| Compound | Space group | Theory | Remark | Result | observed |
|---|---|---|---|---|---|
| germanium | - | r2SCAN meta-GGA | - | lattice thermal conductivity along a at 300 K by the Boltzmann equation in r2SCAN 62.39 W/(m K); lattice thermal conductivity along b at 300 K by the Boltzmann equation in r2SCAN 62.39 W/(m K); lattice thermal conductivity along c at 300 K by the Boltzmann equation in r2SCAN 62.39 W/(m K); free path beyond which half of the heat is carried at 300 K by the Boltzmann equation in r2SCAN 355.3 nm; mean lattice thermal conductivity with one isotope of each element at 300 K by the Boltzmann equation in r2SCAN 70.80 W/(m K); share of the heat-carrying phonons' scattering that is by four-phonon collisions in r2SCAN at 300 K 8 % | thermal conductivity 0.6 W/(cm K) (diamond, 300 K), thermal conductivity 60 W/(m K) (300 K, handbook value) |
| BiLaO4 | No. 15 | r2SCAN meta-GGA | - | lattice thermal conductivity along a at 300 K by the Boltzmann equation in r2SCAN 5.39 W/(m K); lattice thermal conductivity along b at 300 K by the Boltzmann equation in r2SCAN 3.71 W/(m K); lattice thermal conductivity along c at 300 K by the Boltzmann equation in r2SCAN 4.76 W/(m K); free path beyond which half of the heat is carried at 300 K by the Boltzmann equation in r2SCAN 28.5 nm; mean lattice thermal conductivity with one isotope of each element at 300 K by the Boltzmann equation in r2SCAN 4.36 W/(m K); share of the heat-carrying phonons' scattering that is by four-phonon collisions at 300 K by the Boltzmann equation in r2SCAN 5.0 % | - |
| Ga12N14O2Zn5 | No. 6 | r2SCAN meta-GGA | - | lattice thermal conductivity along a at 300 K by the Boltzmann equation in r2SCAN 14.03 W/(m K); lattice thermal conductivity along b at 300 K by the Boltzmann equation in r2SCAN 53.79 W/(m K); lattice thermal conductivity along c at 300 K by the Boltzmann equation in r2SCAN 45.96 W/(m K); free path beyond which half of the heat is carried at 300 K by the Boltzmann equation in r2SCAN 193.3 nm; mean lattice thermal conductivity with one isotope of each element at 300 K by the Boltzmann equation in r2SCAN 42.59 W/(m K); share of the heat-carrying phonons' scattering that is by four-phonon collisions at 300 K by the Boltzmann equation in r2SCAN 4.5 % | - |
| quartz-type germanium oxide | - | r2SCAN meta-GGA | - | lattice thermal conductivity along a at 300 K by the Boltzmann equation in r2SCAN 4.91 W/(m K); lattice thermal conductivity along b at 300 K by the Boltzmann equation in r2SCAN 4.91 W/(m K); lattice thermal conductivity along c at 300 K by the Boltzmann equation in r2SCAN 10.60 W/(m K); free path beyond which half of the heat is carried at 300 K by the Boltzmann equation in r2SCAN 32.5 nm; mean lattice thermal conductivity with one isotope of each element at 300 K by the Boltzmann equation in r2SCAN 6.90 W/(m K); share of the heat-carrying phonons' scattering that is by four-phonon collisions at 300 K by the Boltzmann equation in r2SCAN 26.0 % | GeO2 (P42/mnm): thermal conductivity 52.9 W/(m K) (film, 1100 nm, along c, 300 K, time-domain thermoreflectance) |
| In4AsP3 | Pmn21 | r2SCAN+rVV10 | - | lattice thermal conductivity along a at 300 K by the Boltzmann equation in r2SCAN 37.07 W/(m K); lattice thermal conductivity along b at 300 K by the Boltzmann equation in r2SCAN 38.59 W/(m K); lattice thermal conductivity along c at 300 K by the Boltzmann equation in r2SCAN 34.71 W/(m K); free path beyond which half of the heat is carried at 300 K by the Boltzmann equation in r2SCAN 877.8 nm; mean lattice thermal conductivity with one isotope of each element at 300 K by the Boltzmann equation in r2SCAN 36.92 W/(m K); share of the heat-carrying phonons' scattering that is by four-phonon collisions at 300 K by the Boltzmann equation in r2SCAN 27.1 % | - |
| ZnInON | Pca21 | r2SCAN meta-GGA | - | lattice thermal conductivity along a at 300 K by the Boltzmann equation in r2SCAN 24.69 W/(m K); lattice thermal conductivity along b at 300 K by the Boltzmann equation in r2SCAN 22.83 W/(m K); lattice thermal conductivity along c at 300 K by the Boltzmann equation in r2SCAN 27.45 W/(m K); free path beyond which half of the heat is carried at 300 K by the Boltzmann equation in r2SCAN 126.9 nm; mean lattice thermal conductivity with one isotope of each element at 300 K by the Boltzmann equation in r2SCAN 26.06 W/(m K); share of the heat-carrying phonons' scattering that is by four-phonon collisions at 300 K by the Boltzmann equation in r2SCAN 7.8 % | - |
| scheelite-type YAsO4 | I41/a | r2SCAN meta-GGA | - | lattice thermal conductivity along a at 300 K by the Boltzmann equation in r2SCAN 13.05 W/(m K); lattice thermal conductivity along b at 300 K by the Boltzmann equation in r2SCAN 13.05 W/(m K); lattice thermal conductivity along c at 300 K by the Boltzmann equation in r2SCAN 8.86 W/(m K); free path beyond which half of the heat is carried at 300 K by the Boltzmann equation in r2SCAN 29.4 nm; mean lattice thermal conductivity with one isotope of each element at 300 K by the Boltzmann equation in r2SCAN 11.66 W/(m K); share of the heat-carrying phonons' scattering that is by four-phonon collisions at 300 K by the Boltzmann equation in r2SCAN 2.6 % | - |
| GeMnO4 | No. 13 | r2SCAN meta-GGA | without scattering by spins | lattice thermal conductivity along a at 300 K by the Boltzmann equation in r2SCAN 28.52 W/(m K); lattice thermal conductivity along b at 300 K by the Boltzmann equation in r2SCAN 27.82 W/(m K); lattice thermal conductivity along c at 300 K by the Boltzmann equation in r2SCAN 32.22 W/(m K); mean lattice thermal conductivity with one isotope of each element at 300 K by the Boltzmann equation in r2SCAN 30.22 W/(m K); lattice thermal conductivity in its best direction at 300 K by the Boltzmann equation in r2SCAN 33.22 W/(m K) | - |
| Ca2MoO5 | No. 5 | r2SCAN meta-GGA | - | lattice thermal conductivity along a at 300 K by the Boltzmann equation in r2SCAN 5.92 W/(m K); lattice thermal conductivity along b at 300 K by the Boltzmann equation in r2SCAN 3.86 W/(m K); lattice thermal conductivity along c at 300 K by the Boltzmann equation in r2SCAN 6.18 W/(m K); free path beyond which half of the heat is carried at 300 K by the Boltzmann equation in r2SCAN 27.5 nm; mean lattice thermal conductivity with one isotope of each element at 300 K by the Boltzmann equation in r2SCAN 4.97 W/(m K); share of the heat-carrying phonons' scattering that is by four-phonon collisions at 300 K by the Boltzmann equation in r2SCAN 8.9 % | - |
| Pd3Pt5Se8 | No. 47 | r2SCAN meta-GGA | without scattering by electrons | lattice thermal conductivity along a at 300 K by the Boltzmann equation in r2SCAN 22.83 W/(m K); lattice thermal conductivity along b at 300 K by the Boltzmann equation in r2SCAN 23.99 W/(m K); lattice thermal conductivity along c at 300 K by the Boltzmann equation in r2SCAN 12.08 W/(m K); mean lattice thermal conductivity with one isotope of each element at 300 K by the Boltzmann equation in r2SCAN 20.21 W/(m K); lattice thermal conductivity in its best direction at 300 K by the Boltzmann equation in r2SCAN 23.99 W/(m K) | - |
| Ag2Ga2S3Te | No. 5 | r2SCAN meta-GGA | - | lattice thermal conductivity along a at 300 K by the Boltzmann equation in r2SCAN 0.68 W/(m K); lattice thermal conductivity along b at 300 K by the Boltzmann equation in r2SCAN 0.57 W/(m K); lattice thermal conductivity along c at 300 K by the Boltzmann equation in r2SCAN 0.71 W/(m K); free path beyond which half of the heat is carried at 300 K by the Boltzmann equation in r2SCAN 6.6 nm; mean lattice thermal conductivity with one isotope of each element at 300 K by the Boltzmann equation in r2SCAN 0.65 W/(m K); share of the heat-carrying phonons' scattering that is by four-phonon collisions at 300 K by the Boltzmann equation in r2SCAN 24.4 % | - |
| Cd2Ga2KRb4Se8Tl | No. 7 | r2SCAN meta-GGA | - | lattice thermal conductivity along a at 300 K by the Boltzmann equation in r2SCAN 0.32 W/(m K); lattice thermal conductivity along b at 300 K by the Boltzmann equation in r2SCAN 0.21 W/(m K); lattice thermal conductivity along c at 300 K by the Boltzmann equation in r2SCAN 0.25 W/(m K); free path beyond which half of the heat is carried at 300 K by the Boltzmann equation in r2SCAN 4.8 nm; mean lattice thermal conductivity with one isotope of each element at 300 K by the Boltzmann equation in r2SCAN 0.26 W/(m K); share of the heat-carrying phonons' scattering that is by four-phonon collisions at 300 K by the Boltzmann equation in r2SCAN 17.4 % | - |
| platinous sulfide | No. 84 | r2SCAN meta-GGA | - | lattice thermal conductivity along a at 300 K by the Boltzmann equation in r2SCAN 33.16 W/(m K); lattice thermal conductivity along b at 300 K by the Boltzmann equation in r2SCAN 33.16 W/(m K); lattice thermal conductivity along c at 300 K by the Boltzmann equation in r2SCAN 29.85 W/(m K); free path beyond which half of the heat is carried at 300 K by the Boltzmann equation in r2SCAN 151.4 nm; mean lattice thermal conductivity with one isotope of each element at 300 K by the Boltzmann equation in r2SCAN 34.64 W/(m K); share of the heat-carrying phonons' scattering that is by four-phonon collisions at 300 K by the Boltzmann equation in r2SCAN 17.8 % | - |
| Ge2O6Sn | No. 60 | r2SCAN meta-GGA | - | lattice thermal conductivity along a at 300 K by the Boltzmann equation in r2SCAN 17.08 W/(m K); lattice thermal conductivity along b at 300 K by the Boltzmann equation in r2SCAN 14.17 W/(m K); lattice thermal conductivity along c at 300 K by the Boltzmann equation in r2SCAN 17.28 W/(m K); free path beyond which half of the heat is carried at 300 K by the Boltzmann equation in r2SCAN 109.3 nm; mean lattice thermal conductivity with one isotope of each element at 300 K by the Boltzmann equation in r2SCAN 16.66 W/(m K); share of the heat-carrying phonons' scattering that is by four-phonon collisions at 300 K by the Boltzmann equation in r2SCAN 1.9 % | - |
| NiAs-type MgSe | P63/mmc | r2SCAN+rVV10 | - | lattice thermal conductivity along a at 300 K by the Boltzmann equation in r2SCAN 4.70 W/(m K); lattice thermal conductivity along b at 300 K by the Boltzmann equation in r2SCAN 4.70 W/(m K); lattice thermal conductivity along c at 300 K by the Boltzmann equation in r2SCAN 6.79 W/(m K); free path beyond which half of the heat is carried at 300 K by the Boltzmann equation in r2SCAN 12.6 nm; mean lattice thermal conductivity with one isotope of each element at 300 K by the Boltzmann equation in r2SCAN 5.59 W/(m K); share of the heat-carrying phonons' scattering that is by four-phonon collisions at 300 K by the Boltzmann equation in r2SCAN 8.5 % | - |
| stannite CdCu2SiTe4 | No. 121 | r2SCAN+rVV10 | - | lattice thermal conductivity along a at 300 K by the Boltzmann equation in r2SCAN 5.43 W/(m K); lattice thermal conductivity along b at 300 K by the Boltzmann equation in r2SCAN 5.43 W/(m K); lattice thermal conductivity along c at 300 K by the Boltzmann equation in r2SCAN 4.25 W/(m K); free path beyond which half of the heat is carried at 300 K by the Boltzmann equation in r2SCAN 116.9 nm; mean lattice thermal conductivity with one isotope of each element at 300 K by the Boltzmann equation in r2SCAN 5.11 W/(m K); share of the heat-carrying phonons' scattering that is by four-phonon collisions at 300 K by the Boltzmann equation in r2SCAN 17.5 % | - |